Formula; Symmetry; Case; Method; Volume [Å³/atom]; lab value
Hg4SeTe3; P3m1; -; SevenNet-l3i5 (machine-learned potential); 36; -
rhombohedral FeNiTi2O6; R3; -; PBE; 10; -
Mg2AgGe; F-43m; -; PBE; 20; -
orthorhombic GeWO5; Pmma; -; PBE; 11; -
hexagonal tungsten mononitride (WN); P63mc; -; WC; 12; WN (P-6m2): volume = 10.23 Å³/atom (diffraction)
rhombohedral Cd3In2O6; R3m; -; PBEsol; 15; -
orthorhombic TaNbMoP3; Amm2; -; PET-MAD-S 1.6 (machine-learned potential); 15; -
tetragonal Sr2ZrPbO6; P4/mmm; -; AM05; 15; -
orthorhombic Fe2CoPt3Ni2; Pmm2; under biaxial strain of +1.5% in the (001) plane; PBEsol; 13; -
tetragonal Ga4Al3As6P; I-4m2; -; PBE+D3; 23; -
trigonal tin(IV) oxide (SnO2); P3221; -; r2SCAN; 17; SnO2 (P42/mnm): volume = 11.97 Å³/atom (diffraction)
SnSi11; Cm; -2.25% uniaxial strain along [001]; PBE; 21; -
rhombohedral ScGaN2; R-3m; -; optB88-vdW; 11; -
rhombohedral BaSrO2; R-3m; under biaxial strain of -3% in the (0001) plane; MACE-MPA-0 (machine-learned potential); 19; -
CsRbTeI6; F-43m; -; PET-OMat-S (machine-learned potential); 48; -
orthorhombic SnGeSi2O8; Cmm2; -3% uniaxial deformation along [100]; SevenNet-l3i5+D3(BJ) (machine-learned potential); 9; -
Ge7Sn; P3m1; -; GFN1-xTB (tight binding); 25; -
rhombohedral aluminum(III) oxide (Al2O3); R-3; +2% uniaxial deformation along [0001]; PBE+D3(BJ); 9; unstrained Al2O3 (R-3c): volume = 8.47 Å³/atom (diffraction)
L12 Pt3Pb; Pm-3m; -; PET-OMat-S (machine-learned potential); 18; volume = 16.71 Å³/atom (diffraction)
normal spinel dimagnesium titanate; -; -; PBEsol+D3(BJ); 10; -
Fe2Pd; P-3m1; -; PET-OMat-S (machine-learned potential); 13; -
CdZnF4; Cmmm; -; PET-OMat-S (machine-learned potential); 14; -
trigonal PbSbAsO6; P312; under biaxial strain of +1% in the (0001) plane; WC; 14; -
PtAgCu4; Pm; -; EAM (force field); 13; -